Calculated properties

Compound, Space group, System, Functional, Cell volume per atom [Å3/atom], measured
Ta2N (tantalum heminitride), "P-3m1, No. 164", uniaxially strained by -3.6% along [0001], SevenNet-l3i5 (machine-learned potential), 13.4, -
D023 ZrAl3, I4/mmm, -, PET-OMat-S (machine-learned potential), 17.5, volume = 17.26 Å³/atom (diffraction)
LaBi2FeO6, R3, -, GGA-PBEsol, 14.7, -
ZnCdSSe, "P3m1, No. 156", -, RPBE, 26.4, -
Ba3Ca3InBiO2, P-4m2, -, LAK, 29.4, -
hexagonal close-packed elemental ruthenium, -, -, GGA-PBEsol, 13.3, volume = 13.55 Å³/atom (diffraction)
Ba, Im-3m, -, DFT-LDA, 50.5, "volume = 62.50 Å³/atom (5 K, diffraction)"
Pb3Y, "Pm-3m, No. 221", -, SCAN, 28.1, volume = 28.05 Å³/atom (diffraction)
Mg3P2, Pn-3m, -, PET-OMat-S (machine-learned potential), 21.8, volume = 20.75 Å³/atom (diffraction)
MoW, "Cmmm, No. 65", -, GGA-PBE, 16.0, -
GeSi5, "C2/m, No. 12", ε_biax = +1.2% in the (100) plane, GGA-PBEsol, 20.8, -
NbScC2, "R-3m, No. 166", ε_biax = -1% in the (0001) plane, GGA-PBEsol, 11.3, -
Fe2Ti2Ba2As4O, "I4/mmm, No. 139", ε_biax = +1.2% in the (001) plane, CHGNet 0.3.0 (machine-learned potential), 20.5, "unstrained Fe2Ti2Ba2As4O (I4/mmm): volume = 20.16 Å³/atom (298 K, diffraction)"
trigonal caesium antimony bromide, "P-3m1, No. 164", uniaxially strained by -1% along [1-100], GGA-PBE, 40.7, unstrained Cs3Sb2Br9 (P-3m1): volume = 37.80 Å³/atom (diffraction)
orthorhombic zirconium ruthenium phosphide, -, -, GGA-PBEsol, 15.0, -
CsCl-type caesium iodide, "Pm-3m, No. 221", ε_biax = -3.6% in the (110) plane, GGA-PBEsol, 43.4, unstrained CsI (Pm-3m): volume = 47.62 Å³/atom (diffraction)
CdZn4MgO6, "P3m1, No. 156", ε_biax = +1.6% in the (0001) plane, GGA-PBE, 13.2, -
NaCl-type tin antimonide, -, -, GGA-PBE, 29.6, volume = 28.79 Å³/atom (diffraction)
Co3Rh3W2, "Amm2, No. 38", uniaxially strained by +3% along [001], GGA-PBEsol, 12.8, -
8H-zinc(II) sulfide, -, uniaxially strained by +1.5% along [0001], r2SCAN meta-GGA, 19.7, "unstrained ZnS (8-layer polytype, P63mc): volume = 19.71 Å³/atom (diffraction)"
AlIn3PAs3, "P3m1, No. 156", -, DFT-LDA, 25.3, -
BiCdO2Cl, "P2_1/m, No. 11", uniaxially strained by +1% along [001], PBE+D3(BJ), 19.1, "unstrained BiCdO2Cl (P21/m): volume = 18.65 Å³/atom (293 K, diffraction)"
RhCoPb3O6, "C2/c, No. 15", -, PBE+U, 14.9, -
SiO2 (silicon(IV) oxide), "C222_1, No. 20", uniaxially strained by +1% along [001], non-SCC DFTB (tight binding), 14.1, unstrained SiO2 (C2221): volume = 15.08 Å³/atom (diffraction)